Calculated properties

GGA-PBE run on LaNbO4 (lanthanum orthoniobate) in P-4m2 finished: calculated minimum direct band gap = 2.094 eV; vs experimental value: LaNbO4 (monoclinic fergusonite, C2/c): band gap 4.35 eV (powder, UV-vis diffuse reflectance)
PET-OMat-S (machine-learned potential) run on CoNi2CuAl4 in Pmmm, +0.75% uniaxial strain along [001] finished: atomic volume = 12 Å³ per atom
PET-MAD-S 1.6 (machine-learned potential) run on GeSi5 in I-4m2, -1.5% (110) biaxial strain finished: strain energy = 4.109 meV per atom, mean in-plane stress σ_∥ (positive = tensile) = -2.213 GPa
GGA-PBE run on HfZr7N8 in I4/mmm finished: cell parameter a = 4.586 Å, unit-cell edge length c = 18.36 Å, density = 7.990 g/cm^3, average nearest-neighbor distance = 2.286 Å, minimum first-shell distance around Zr = 2.289 Å, maximum first-shell bond length around zirconium = 2.322 Å
LDA run on Al4P3As in Amm2 finished: ε_∞ (isotropic average) = 8.652, directionally averaged long-wavelength refractive index = 2.941
PBE+D3(BJ) run on Li2Na2OSe in R3m finished: calculated minimum direct band gap = 1.677 eV
PET-MAD-S 1.6 (machine-learned potential) run on Al7As2Sb5 in R3m (remark: without LO-TO splitting) finished: top zone-centre optical mode = 358 cm^-1
LDA run on CuAl2 in P-3m1 finished: density of states within about 0.2 eV of the Fermi energy = 0.244 states/eV per atom, mean carrier speed at the Fermi energy = 10.18 10⁵ m/s
GGA-PBEsol run on TaVO5 in P21/m, +2.25% shear strain between [100] and [010] finished: average nearest-neighbor distance = 1.797 Å, minimum first-shell distance around Ta = 1.886 Å, maximum first-shell bond length around tantalum = 2.224 Å
GGA-PBEsol run on Ni2Co4Hf3Si6 in F222, +0.5% (001) biaxial strain finished: density of states within about 0.4 eV of the Fermi energy = 0.631 states/eV per atom, strain energy = 0.801 meV per atom, mean in-plane stress σ_∥ (positive = tensile) = 1.944 GPa
GGA-PBE run on ZrTiO4 in P-4m2 (remark: doubtful: it includes the strain energy of another functional's geometry) finished: ΔE_f = -3.1 eV/atom; vs experimental value: ZrTiO4 (orthorhombic alpha-PbO2 type, disordered, Pbcn): formation enthalpy -2015 kJ/mol (powder, 298 K, oxide-melt solution calorimetry with tabulated oxide enthalpies)
r²SCAN run on Nb5CN4 in R-3m finished: atomic volume = 11 Å³ per atom
GGA-PBEsol run on AlIn2YO6 in R3, uniaxial [0001] strain of +1.6% finished: electron effective mass = 0.30 m_e
HSE run on alpha-trisilicon tetranitride finished: calculated energy band gap = 6.1 eV; vs experimental value: optical gap 5.6 eV (powder, diffuse reflectance edge)
MACE-MPA-0 (machine-learned potential) run on YMn3Nb3Ge6 in P6mm, -1.6% biaxial strain in the (0001) plane finished: strain energy = 7.094 meV per atom, mean in-plane stress σ_∥ (positive = tensile) = -4.269 GPa
GGA-PBE run on HfCSi in Fdd2, under 1.5 GPa pressure (remark: doubtful) finished: unit cell dimension b = 7.121 Å